DFT results

At the r2SCAN level, Ag8Hg3RhGe4Te8S8 [P1] shows a volume of 26.6 Å³/atom.
According to r²SCAN+rVV10, AsBePSi [Cc, no. 9] has a volume of 17.7 Å³/atom.
According to r2SCAN, KC8 [Fddd] has a volume of 12.5 Å³/atom.
At the r2SCAN level, Ag₁₆Al₁₅AsSe₂₄Te₈ [P1, no. 1] shows a volume of 26.2 Å³/atom.
At the r2SCAN level, N₂ScTi [C2/m, no. 12] (non-spin-polarized) shows a volume of 10.3 Å³/atom.
At the r²SCANh level, Ga₃₁O₄₈Sb [P1, no. 1] shows a volume of 9.4 Å³/atom.
According to r2SCAN, Al₂S₆Zn₃ [C2, no. 5] has a volume of 20.4 Å³/atom.
According to r2SCAN, CaPb₃ [Pm-3m, no. 221] has a volume of 29.7 Å³/atom. Experiment gives it a volume of 29.25 Å³/atom (diffraction).